First-principles data

With GGA-PBE, we obtain for AgRu (P-6m2, no. 187) an average DOS within approximately ±0.2 eV of the Fermi level of 1.473 states/eV per atom and an average v<sub>F</sub> of 3.150 10⁵ m/s.

With SevenNet-l3i5 (machine-learned potential), we obtain for Zr<sub>2</sub>N<sub>2</sub>O (C2/m, no. 12) a relative energy E<sub>rel</sub> (reference: P21/m structure) of -29.23 meV atom⁻¹.

Calculations on MoReS<sub>2</sub>Te<sub>2</sub> (Pm, no. 6) with LDA (remark: doubtful: it includes the strain energy of another functional's geometry) yield an enthalpy of formation of -0.46 eV/atom.

Calculations on Hf<sub>5</sub>NbN<sub>6</sub> (C2/m, no. 12) (uniaxial strain ε = +2% along [100]) with GGA-PBE yield an average DOS within approximately ±0.4 eV of the Fermi level of 0.313 states/eV per atom.

Calculations on ordered Hf<sub>0.5</sub>Zr<sub>0.5</sub>NiSn (R3m, no. 160) (ε<sub>biax</sub> = +1.5% in the (11-20) plane) with MACE-MPA-0 (machine-learned potential) yield a cell volume per atom of 19.5 A^3/atom.

With SCAN, we obtain for MgPd<sub>3</sub> (Pm-3m, no. 221) (at the lattice parameters of MgAg<sub>3</sub>) (remark: doubtful) an average v<sub>F</sub> of 2.973 10⁵ m/s.

With r2SCAN+rVV10, we obtain for HfGeSi<sub>2</sub>O<sub>8</sub> (P3m1, no. 156) a m<sub>h</sub>* (harmonic average over directions) of 1.979 m₀.

With rev-vdW-DF2, we obtain for r-BN (R3m) a unit-cell edge length a of 2.511 Å, a lattice parameter c of 9.713 Å, a mass per unit volume of 2.332 g cm⁻³, an average nearest-neighbor distance of 1.450 Å and a minimum distance from B to any other atom of 1.450 Å. As measured, it has a = 2.507, c = 10 Å (rhombohedral) and a density of 2.25 g/cm³ (rhombohedral).

Calculations on ordered Ba<sub>0.5</sub>Ca<sub>0.5</sub>TiO<sub>3</sub> (P4/mmm, no. 123) (at the lattice parameters of BaCaHf<sub>2</sub>O<sub>6</sub>) with r²SCAN (remark: doubtful) yield a m<sub>h</sub>* (harmonic average over directions) of 1.346 m₀.

Calculations on AlCu (P6<sub>3</sub>/mmc, no. 194) with GGA-PBE yield a cell volume per atom of 13.7 A^3/atom. When AlCu (C2/m) is measured, the volume is 14.03 Å³/atom (diffraction).

Calculations on NiPd (R-3m, no. 166) (at the lattice parameters of NiFe) with GGA-PBE yield an average DOS within approximately ±0.2 eV of the Fermi level of 1.440 states/eV per atom, an average v<sub>F</sub> of 3.301 10⁵ m/s, a spin polarization near the Fermi level of -69.45 % and a maximum site-projected spin moment of 0.733 μB.

With PET-OMAD-S (machine-learned potential), we obtain for NbZr2TiSi8 (Amm2) a lowest optical phonon frequency at Γ (imaginary shown as negative) of 154.3 cm⁻¹.

With GGA-PBE, we obtain for a nanosheet of NbS<sub>2</sub> (niobium disulfide) (at the lattice parameters of VS<sub>2</sub>) (remark: without LO-TO splitting) a highest optical phonon frequency at Γ of 418 cm⁻¹.

With GW (G0W0@PBE), we obtain for PbSi<sub>2</sub>C<sub>3</sub> (P3m1, no. 156) a calculated direct gap E<sub>g</sub>,dir of 2.055 eV.

With SCAN, we obtain for ScHfIr<sub>4</sub> (F-43m, no. 216) an average DOS within approximately ±0.2 eV of the Fermi level of 0.610 states/eV per atom.

With PET-OMAD-S (machine-learned potential), we obtain for ordered Sc<sub>0.5</sub>Ga<sub>0.5</sub>N (P4/mmm, no. 123) a total energy with respect to the R-3m-ordered phase of 59.00 meV atom⁻¹.

Calculations on delta-NbNi<sub>3</sub> (ε<sub>biax</sub> = +1.2% in the (010) plane) with r²SCAN yield an average DOS within approximately ±0.2 eV of the Fermi level of 0.621 states/eV per atom, an E(ε) − E(0) of 4.131 meV atom⁻¹ and a mean biaxial stress (tension positive) of 4.847 GPa.

Calculations on Nb<sub>3</sub>MoS<sub>8</sub> (R3m, no. 160) with LDA (remark: doubtful: it includes the strain energy of another functional's geometry) yield an enthalpy of formation of -1.20 eV/atom.

Calculations on MnPdGe (P-62m, no. 189) (spin polarization neglected) with GGA-PBE yield an average DOS within approximately ±0.4 eV of the Fermi level of 1.613 states/eV per atom and an energy referenced to the solution from a ferromagnetic initial guess of 1169 meV per Mn atom.

With HSE06@PBE, we obtain for 8H-silicon carbide (ε<sub>biax</sub> = -1.5% in the (0001) plane) a calculated band gap of 2.63 eV. Measurements on unstrained SiC (8H, P63mc) find a band gap of 2.86 eV (indirect, exciton gap).

With GGA-PBEsol, we obtain for Ta<sub>3</sub>WMo<sub>3</sub> (R3m, no. 160) (ε<sub>biax</sub> = -0.75% in the (0001) plane) a lattice strain perpendicular to the (0001) planes of 0.846 %.

With GGA-PBEsol, we obtain for LiFeP<sub>2</sub>O<sub>7</sub> (lithium iron(III) pyrophosphate) (P2<sub>1</sub>, no. 4) (ε<sub>biax</sub> = +1.5% in the (001) plane) a cell volume per atom of 12.1 A^3/atom. When unstrained LiFeP2O7 (P21) is measured, the volume is 11.60 Å³/atom (diffraction).

Calculations on AlB2-type yttrium diboride (uniaxial strain ε = -1% along [11-20]) with GGA-PBEsol yield a lattice parameter c of 3.830 Å, a mass per unit volume of 5.211 g cm⁻³, an average nearest-neighbor distance of 2.143 Å, a minimum first-shell distance around Y of 2.682 Å, a maximum distance from Y to its first-shell neighbors of 2.690 Å and an average lateral strain of 0.149 %. Experiment gives unstrained YB2 (AlB2 type, P6/mmm) a density of 5.07 g/cm³ (calculated from lattice constants, X-ray density). Experiment gives unstrained YB2 (C32, P6/mmm) c = 3.842 Å.

Calculations on MnFeCoPt (Pmm2, no. 25) with GGA-PBEsol yield a calculated band gap of 0.00 eV.

Calculations on Z-phase NbCrN (ε<sub>biax</sub> = -1.5% in the (001) plane) with GGA-PBE yield a lattice strain perpendicular to the (001) planes of 0.859 %.

With PET-MAD-S 1.6 (machine-learned potential), we obtain for zinc-blende cadmium telluride (F-43m, no. 216) (uniaxially strained by -4.5% along [111], zero transverse strain) (remark: without LO-TO splitting) a highest optical phonon frequency at Γ of 146 cm⁻¹. In the lab, unstrained CdTe (F-43m) shows a highest zone-centre phonon of 141 cm⁻¹ (Raman scattering).

With GGA-PBEsol, we obtain for Mn<sub>6</sub>PtAl<sub>2</sub> (P-62m, no. 189) (at 15 GPa) (remark: doubtful) a unit-cell edge length a of 6.787 Å, a lattice parameter c of 2.506 Å, a mass per unit volume of 9.611 g cm⁻³, an average nearest-neighbor distance of 2.378 Å, a minimum first-shell distance around Pt of 2.421 Å and a maximum distance from Pt to its first-shell neighbors of 2.506 Å.

With B3LYP, we obtain for ordered HfSe<sub>1.75</sub>Te<sub>0.25</sub> (Pm, no. 6) (ε<sub>biax</sub> = +3% in the (001) plane) a calculated direct gap E<sub>g</sub>,dir of 1.241 eV.

With GGA-PBEsol, we obtain for MgAl<sub>2</sub>HfO<sub>6</sub> (P4/mmm, no. 123) a mass per unit volume of 6.206 g cm⁻³, an average nearest-neighbor distance of 1.947 Å, a unit-cell edge length a of 3.593 Å, a lattice parameter c of 7.313 Å and a ⟨d<sub>NN</sub>⟩ (Mg site, 12-fold coordination) of 2.657 Å.

Calculations on HfSnO<sub>4</sub> (P-4m2, no. 115) with CHGNet 0.3.0 (machine-learned potential) (remark: without LO-TO splitting) yield a highest optical phonon frequency at Γ of 611 cm⁻¹.

With PBE+D3(BJ)+SOC, we obtain for B<sub>3</sub>N<sub>2</sub>P (Amm2, no. 38) a CBM effective mass of 0.24 m₀.

Calculations on BiSbSeTe2 (Cm) (-2.4% uniaxial strain along [100], other dimensions held) with PBE+D3(BJ) yield an E(ε) − E(0) of 2.901 meV atom⁻¹ and a uniaxial tensile stress (negative in compression) of -1.324 GPa.